Computed values

compound	space group	case	experiment	functional	remark	result
monoclinic Li4Fe2Cr3V3O16	Cm	-	-	Boltzmann equation in r2SCAN+U	without scattering by spins	lattice thermal conductivity anisotropy κ_max/κ_min at 300 K (r2SCAN+U, BTE) 1.52; lattice thermal conductivity along the least conductive direction at 300 K (BTE, r2SCAN+U) 2.60 W/m·K; average lattice thermal conductivity at 300 K (r2SCAN+U) 3.48 W/m·K
monoclinic Pt2SnSiSe2	P21	temperature: 300	-	r2SCAN+rVV10	-	largest eigenvalue of κ_lat (r2SCAN, phonon BTE, T = 300 K) 12.68 W/m·K; isotopically pure average lattice thermal conductivity at 300 K (r2SCAN, BTE) 11.24 W/m·K; four-phonon scattering fraction for heat-carrying modes at 300 K from the Boltzmann transport equation with r2SCAN 2.6 %; phonon mean free path at 50% cumulative lattice thermal conductivity at 300 K (BTE, r2SCAN) 140.5 nm; BTE-calculated LTC along the a axis at 300 K using r2SCAN 9.42 W/m·K; b-axis κ_l at T = 300 K obtained by solving the BTE with the r²SCAN functional 12.68 W/m·K
Fe2Al2SiTe2	P21/m	-	-	DFT-r2SCAN	-	theoretical density 5.20 g cm⁻³; energy above the lowest-energy combination of other phases 111 meV atom⁻¹; cohesion energy 3.98 eV per atom; density of states at the Fermi energy 0.20 per eV per atom
orthorhombic HfTiO	Cmmm	-	-	DFT-r2SCAN	-	theoretical density 9.72 g cm⁻³; cohesion energy 6.48 eV per atom; density of states at the Fermi energy 0.538 per eV per atom
GeSiBr	P-3m1	temperature: 300, bands: hse06, carriers: electrons, doping: 19	-	strained cells' stresses (r2SCAN+rVV10)	-	input longitudinal modulus for the AMSET calculation 65 GPa
rhombohedral Cu7Be6	R-3m	-	-	linear response in PBEsol	-	λ_e-ph 0.41
weberite Pb2Sb2O7	Ima2	temperature: 300, mass of: Pb, mass: 137.3	-	Boltzmann equation in PET-MAD, on a structure that the potential relaxed and DFT didn't, with Pb's mass set to 137.3	-	average κ_L at 300 K (MLIP, BTE, one element's mass modified) 1.49 W/m·K; maximum directional κ_lat at T = 300 K from the phonon BTE with an ML potential and an artificial mass for one element 1.58 W/m·K; lowest directional κ_L at 300 K from the phonon Boltzmann transport equation using a machine-learning interatomic potential, with one element's mass modified 1.40 W/m·K; κ_L,max/κ_L,min at 300 K with the mass of one element altered (MLIP, BTE) 1.13; isotopically pure κ_lat at 300 K (orientational average, phonon BTE, machine-learned force field, mass substitution on one element) 1.49 W/m·K; phonon ⟨Γ/ω⟩ at 300 K (MLIP, BTE, modified mass for one element) 3.84 %
tetragonal Zn2BiSb3	P41	(110)-oriented surface	-	DFT-r2SCAN	-	surface energy σ 0.48 J/m²
Na2Si2S5	Cmcm	-	volume 23.18 Å³/atom (diffraction)	r2SCAN+rVV10	-	V/N 22.8 Å³ per atom
monoclinic Cs3RbPb2Ge2	C2	temperature: 300	-	r2SCAN+rVV10	-	largest eigenvalue of κ_lat (r2SCAN, phonon BTE, T = 300 K) 0.20 W/m·K; isotopically pure average lattice thermal conductivity at 300 K (r2SCAN, BTE) 0.18 W/m·K; four-phonon scattering fraction for heat-carrying modes at 300 K from the Boltzmann transport equation with r2SCAN 18.8 %; phonon mean free path at 50% cumulative lattice thermal conductivity at 300 K (BTE, r2SCAN) 8.3 nm; BTE-calculated LTC along the a axis at 300 K using r2SCAN 0.17 W/m·K; b-axis κ_l at T = 300 K obtained by solving the BTE with the r²SCAN functional 0.18 W/m·K
Sb2Te2S	R-3m	-	-	r2SCAN+rVV10	-	ΔE_f -0.19 eV per atom
zinc-blende GaP	F-43m	-	-	r2SCAN with the gap of HSE06, with independent particles	-	highest principal refractive index n_max (1550 nm) 2.99
TcNi	Pmma	-	-	DFT-r2SCAN	-	calculated bandgap 0.00 eV
tetragonal Nb2Co2InBi	I-42d	temperature: 900, bands: hse06, carriers: electrons, doping: 19	-	strained cells' stresses (r2SCAN+rVV10)	-	input longitudinal modulus for the AMSET calculation 260 GPa
tetragonal Ta2W3Ge2Si8	P4/nmm	-	-	r2SCAN+rVV10	-	bulk modulus B_0 212 GPa
PtAu2Al6	I4/mmm	-	-	DFT-r2SCAN	-	net magnetic moment μ 0.00 μB per atom
tetragonal ZnAl2GeN4	I-42m	temperature: 300	-	DFT-r2SCAN	-	lattice thermal conductivity along the c axis at 300 K (BTE, r2SCAN) 75.83 W/m·K; lattice thermal conductivity enhancement on isotopic purification at 300 K (r2SCAN) 9.4 %
tetragonal MgAu2O4	I41/a	-	-	B3LYP	-	calculated bandgap 3.31 eV
monoclinic Sc2O2Te	P21/m	-	-	DFT-r2SCAN	-	energy above the lowest-energy combination of other phases -9 meV atom⁻¹
rhombohedral Sr3LaP3	R3c	-	-	a fit to the RPA's screening (on r2SCAN's bands)	-	inverse screening length 1.23 Å⁻¹
orthorhombic GdNiO3	-	gap: HSE06, wavelength: 633, thickness: 200	-	r2SCAN+U with independent particles and HSE06's gap, at long wavelengths	-	n(0) (IPA) 3.60; independent-particle birefringence Δn in the long-wavelength limit 0.112
cubic Li6PdH8	Fm-3m	-	-	DFT-r2SCAN	-	maximum on-site magnetic moment 0.37 μ_B; μ_0M_s 0.00 T; magnitude of the spin polarisation of the Fermi-level density of states 0.00 %; min(E_non-FM) − E_FM -19 meV per magnetic atom
trigonal Ca2TeF2	P-3m1	-	-	DFT-r2SCAN	-	ΔE_f -3.18 eV per atom
CdSn3GeTe3Se2	P3m1	-	-	r2SCANh	-	V/N 30.4 Å³ per atom
monoclinic KSc2InS4	P2/m	-	-	DFT-r2SCAN	-	bulk modulus B_0 53 GPa
W2RhPt3	Pmn21	-	-	the Boltzmann equation for a metal (on r2SCAN's electron-phonon coupling, with PBEsol's spin-orbit correction)	-	electron MFP at 300 K (r²SCAN, incl. SOC correction if any) 2.5 nm; r2SCAN electron-phonon resistivity at 300 K, SOC-corrected where applicable 66.66 μΩ·cm; line resistivity at 8 nm linewidth and 300 K (square cross-section) 51.9 μΩ·cm; Drude relaxation time at 300 K (r2SCAN, with any spin-orbit correction) 6.0 fs; ratio of worst-direction to best-direction resistivity in r2SCAN, after any SOC correction 2.50; r2SCAN electron-phonon resistivity at 300 K in the lowest-resistivity direction, including any SOC correction 42.38 μΩ·cm
rhombohedral K2Cu3O2I	R-3m	-	-	DFT-r2SCAN	-	bulk modulus B_0 17 GPa
monoclinic AlCP2N3	P21/m	-	-	DFT-r2SCAN	-	ΔE_f -0.60 eV per atom
tetragonal Mg2HgTe3	I-4m2	temperature: 900, bands: hse06, carriers: holes, doping: 19	-	strained cells' levels (r2SCAN, without spin-orbit coupling)	-	deformation potential E_def of the valence band 2.0 eV
Zr3C2Cl2	P3m1	-	-	DFT-r2SCAN	-	ΔE_f -1.51 eV per atom
monoclinic LaCu2O4	C2/c	-	-	Boltzmann equation in the hybrid HSE06	without scattering by spins, k-mesh untested	ratio of largest to smallest principal lattice thermal conductivity at 300 K from the phonon Boltzmann equation at the HSE06 level 1.34; smallest principal value of the HSE06 BTE lattice thermal conductivity tensor at 300 K 10.03 W/m·K; average lattice thermal conductivity at 300 K (HSE06) 11.4 W/m·K
orthorhombic Ti3Sn7O20	Cmmm	-	-	DFT-r2SCAN	-	largest eigenvalue of κ_lat (r2SCAN, phonon BTE, T = 300 K) 18.67 W/m·K